Simulation summary

## kesterite Cu2ZnSnSe4 [I-4], -2.25% uniaxial strain along [001]
PET-OMAD-S (machine-learned potential) results
volume: 22.5 Å³/atom
experiment: unstrained Cu2ZnSnSe4 (I-42m): volume 22.93 Å³/atom (diffraction)

## rutile MnF2, (001) biaxial strain, ε = +3.6%
LDA+U results
remark: not the ground state; without LO-TO splitting
highest zone-center phonon: 463 cm-1
experiment: unstrained MnF2 (rutile, P42/mnm): highest zone-centre phonon 476 cm⁻¹ (single crystal, 298 K, B2g, highest Raman-active mode; infrared modes not listed, Raman scattering)

## Cu2PbO2 [C2/c], -2.25% biaxial strain in the (010) plane
SCAN results
electron effective mass: 0.41 m_e

## AlGa4N5 [No. 166]
BLYP results
volume: 10.0 Å³/atom

## AlGaMn4C2 [No. 187]
optB88-vdW results
remark: doubtful: it includes the strain energy of another functional's geometry
formation energy: -0.21 eV/atom

## W4Se7Te [No. 8], (100) biaxial strain, ε = +1.2%
PET-OMat-S+D3(BJ) (machine-learned potential) results
energy relative to the unstrained cell: 3.821 meV/atom
mean in-plane stress, positive in tension: 2.412 GPa

## Al2BiYO6 [No. 121]
r²SCAN results
electron effective mass: 0.32 m_e

## TiZrSr2O6 [No. 87]
GGA-PBEsol results
remark: without LO-TO splitting
highest zone-center phonon: 807 cm-1

## MgGeZn4O6 [No. 156]
MACE-MPA-0 (machine-learned potential) results
remark: without LO-TO splitting
highest zone-center phonon: 552 cm-1

## Cs6FeCoO5 [Cm]
PBE+U results
magnetic moment: 0.08 μB/atom

## IrPd2NiSi4 [Pm]
GGA-PBEsol results
formation energy: -0.65 eV/atom

## Co3LuB2 [No. 191]
MACE-MPA-0 (machine-learned potential) results
volume: 10.6 Å³/atom
experiment: volume 10.77 Å³/atom (diffraction)

## NiSi2 [No. 225], uniaxial [001] strain of -4.5%
GGA-PBEsol results
volume: 13.0 Å³/atom
experiment: unstrained NiSi2 (Fm-3m): volume 13.17 Å³/atom (diffraction)

## Ti2ZrBa3O9 [No. 25], at 8 GPa
RPBE results
computed band gap: 2.24 eV

## ζ′-SnAu5, ε = -4.5% along [1-100], all other strain components zero
PET-OMat-S (machine-learned potential) results
energy relative to the unstrained cell: 17.96 meV/atom
uniaxial stress, positive in tension: -7.438 GPa

## cubic perovskite ZrPbO3, at 12 GPa
GLLB-SC results
computed smallest direct gap: 4.609 eV

## CaF2 [Fm-3m]
PBEsol+D3(BJ) results
computed smallest direct gap: 7.685 eV
experiment: smallest direct gap 12.1 eV (far-UV reflectance)

## Mn2Sb2O5 [P-3m1], at 1.5 GPa
optB88-vdW results
magnetic moment: 1.11 μB/atom

## SnCuNi2 [No. 38]
GGA-PBE results
lattice constant a: 4.294 Å
lattice constant b: 5.360 Å
lattice constant c: 9.350 Å
density: 9.249 g/cm³
mean distance to the nearest neighbour: 2.577 Å
shortest distance from Cu to its first shell of neighbours: 2.483 Å

## ZnCd4Se5 [No. 119], uniaxial [001] strain of -0.8%
HSEsol results
computed smallest direct gap: 1.486 eV

## PbK4CS [No. 160]
PBE+D3 results
electron effective mass: 1.86 m_e

## B1 LaS, (001) biaxial strain, ε = +1%
GGA-PBE results
volume: 25.8 Å³/atom
experiment: unstrained LaS (Fm-3m): volume 24.24 Å³/atom (diffraction)

## V2K6O7 [No. 14]
PBE+U results
largest spin moment on one atom: 0.940 μB

## LiTi3Se6 [P-3m1], +2.4% biaxial strain in the (0001) plane, other dimensions held
SCAN results
density of states within about 0.2 eV of the Fermi level: 0.451 states/eV per atom